First-principles data

An iron atom occupying a gallium lattice site in hexagonal GaYO$_{3}$ [P6$_{3}$cm, hexagonal] (on 1 of 6 sublattice sites) was studied in DFT-r2SCAN (remark: doubtful), where its calculated max. energy gap near E$_{F}$ equals 1.744 eV.

A boron atom occupying a gallium lattice site in Al$_{3}$GaN$_{2}$P$_{2}$ [P3m1, trigonal] (on 1 of 4 sublattice sites) was studied in DFT-HSE06, where its calculated max. energy gap near E$_{F}$ equals 0.808 eV and its calculated HOMO-LUMO gap equals 0.808 eV.

Within DFT-PBEsol, a sulfur atom occupying an oxygen lattice site in CuSr$_{2}$O$_{2}$Cl [R$\bar{3}$m, rhombohedral] (on 1 of 8 sublattice sites) is found to have a calculated max. energy gap near E$_{F}$ of 2.294 eV and a calculated HOMO-LUMO gap of 2.294 eV.

Within DFT (LDA), a cadmium atom occupying an aluminum lattice site (site 6 of 7) in Al$_{7}$P$_{5}$As$_{2}$ [Cm, monoclinic] (on 1 of 21 sublattice sites) is found to have a calculated max. energy gap near E$_{F}$ of 1.404 eV and a calculated HOMO-LUMO gap of 0.000 eV.

Within DFT-PBEsol, a niobium atom occupying a tellurium lattice site in Fr$_{4}$TeO$_{5}$ [I4, tetragonal] (on 1 of 4 sublattice sites) (remark: doubtful: the cell's symmetry or starting geometry may have kept it from a lower structure) is found to have a calculated max. energy gap near E$_{F}$ of 1.509 eV and a calculated HOMO-LUMO gap of 0.099 eV.

A neutral N vacancy (3-fold site) in HPN2 [P212121] (32-atom cell) was studied in DFT (LDA), where its calculated max. energy gap near E$_{F}$ equals 2.325 eV and its calculated HOMO-LUMO gap equals 0.590 eV.

InMgCl$_{3}$ [Pm$\bar{3}$m, cubic] was studied in DD-r²SCANH, where its calculated max. energy gap near E$_{F}$ equals 5.341 eV and its calculated HOMO-LUMO gap equals 5.341 eV.

A neutral Zn vacancy (site 3 of 6) in Zn6S3SeTe2 [Cm] (24-atom cell) was studied in DFT-HSE06, where its calculated max. energy gap near E$_{F}$ equals 2.143 eV and its calculated HOMO-LUMO gap equals 0.000 eV.

A neutral missing oxygen atom (6-fold site) in PtCa$_{6}$O$_{8}$ [Fm$\bar{3}$m, cubic] (30-atom simulation cell) was studied in DFT-r2SCAN, where its calculated max. energy gap near E$_{F}$ equals 1.667 eV and its calculated HOMO-LUMO gap equals 0.000 eV.

Tl2CrFeF6 [I4/mmm] was studied in DFT-HSE06, where its calculated max. energy gap near E$_{F}$ equals 2.573 eV, its calculated HOMO-LUMO gap equals 2.573 eV and its maximum local spin moment equals 3.727 μ_B.

Mn2Cl2BrI [Cm] was studied in DFT-HSE06, where its calculated max. energy gap near E$_{F}$ equals 3.342 eV, its calculated HOMO-LUMO gap equals 3.342 eV and its maximum local spin moment equals 4.627 μ_B.

Within DFT-PBEsol, Si substituting for As in Li4BaAs2 [R-3m] (1 in 14) (remark: doubtful: the moment doesn't fit the electron count, so bands are partly filled on this k-mesh) is found to have a calculated max. energy gap near E$_{F}$ of 0.394 eV and a calculated HOMO-LUMO gap of 0.000 eV.

Within DFT-HSE06, an antimony atom occupying a nickel lattice site in BaH$_{2}$Ni$_{3}$V$_{2}$O$_{10}$ [R$\bar{3}$m, rhombohedral] (on 1 of 6 sublattice sites) (remark: not the ground state; doubtful: the moment doesn't fit the electron count, so bands are partly filled on this k-mesh) is found to have a calculated max. energy gap near E$_{F}$ of 0.253 eV, a calculated HOMO-LUMO gap of 0.000 eV, a net magnetic moment of the simulation cell (spin only) of 8 μ_B and a maximum local spin moment of 1.709 μ_B.

NbSc$_{2}$LiN$_{4}$ [Fmm2, orthorhombic] was studied in HISS, where its calculated max. energy gap near E$_{F}$ equals 2.075 eV and its calculated HOMO-LUMO gap equals 2.075 eV.

Within DFT-r2SCAN, Ni substituting for Ga (site 2 of 2) in CdGa4O7 [C2/c] (1 in 8) is found to have a calculated max. energy gap near E$_{F}$ of 1.445 eV and a calculated HOMO-LUMO gap of 1.445 eV.

LiUO3 [R3c] was studied in DFT-HSE06 (remark: doubtful), where its calculated max. energy gap near E$_{F}$ equals 3.450 eV.

Within HISS, a molybdenum atom occupying an aluminum lattice site in AlYO$_{3}$ [Pnma, orthorhombic] (on 1 of 8 sublattice sites) is found to have a calculated max. energy gap near E$_{F}$ of 4.334 eV, a calculated HOMO-LUMO gap of 4.334 eV and a net magnetic moment of the simulation cell (spin only) of 3 μ_B.

Within DFT-r2SCAN, Ge substituting for As (site 2 of 3) in In6PAs5 [R3] (1 in 20) is found to have a calculated max. energy gap near E$_{F}$ of 0.266 eV and a calculated HOMO-LUMO gap of 0.000 eV.

When undoped Lu2SiO5 (C2/c) is measured, the optical gap is 6.6 eV (8 K). Within DD-r²SCANH, a sulfur atom occupying an oxygen lattice site (site 2 of 5) in X1-Lu$_{2}$SiO$_{5}$ (on 1 of 20 sublattice sites) is found to have a calculated max. energy gap near E$_{F}$ of 7.077 eV and a calculated HOMO-LUMO gap of 7.077 eV.

A neutral lithium interstitial in Al$_{2}$Ga$_{3}$Sc$_{3}$N$_{8}$ [P$\bar{4}$, tetragonal] (32-atom simulation cell) was studied in SCAN, where its calculated max. energy gap near E$_{F}$ equals 3.193 eV and its calculated HOMO-LUMO gap equals 0.000 eV.

A neutral missing gallium atom (site 1 of 3) in Ga$_{3}$In$_{3}$Sc$_{2}$N$_{8}$ [Cm, monoclinic] (32-atom simulation cell) was studied in DFT-HSE06 (remark: doubtful: the cell, or its vacuum, may be too small for this result), where its calculated max. energy gap near E$_{F}$ equals 1.485 eV, its calculated HOMO-LUMO gap equals 1.485 eV, its net magnetic moment of the simulation cell (spin only) equals 1 μ_B and its maximum local spin moment equals 0.285 μ_B.

A phosphorus atom occupying a sulfur lattice site (next to 1 Li) in ThLi$_{2}$K$_{2}$S$_{4}$ [C2/m, monoclinic] (on 1 of 16 sublattice sites) was studied in DFT-PBEsol, where its calculated max. energy gap near E$_{F}$ equals 1.646 eV and its calculated HOMO-LUMO gap equals 0.051 eV.

Within rMS-RPBEl, a 2D form of Mo$_{3}$WSe$_{4}$Te$_{4}$ is found to have a calculated max. energy gap near E$_{F}$ of 1.366 eV and a calculated HOMO-LUMO gap of 1.366 eV.

Within HSEsol, a neutral oxygen interstitial in AgMg$_{2}$F$_{5}$ [Cmcm, orthorhombic] (48-atom simulation cell) (remark: doubtful) is found to have a calculated max. energy gap near E$_{F}$ of 2.215 eV.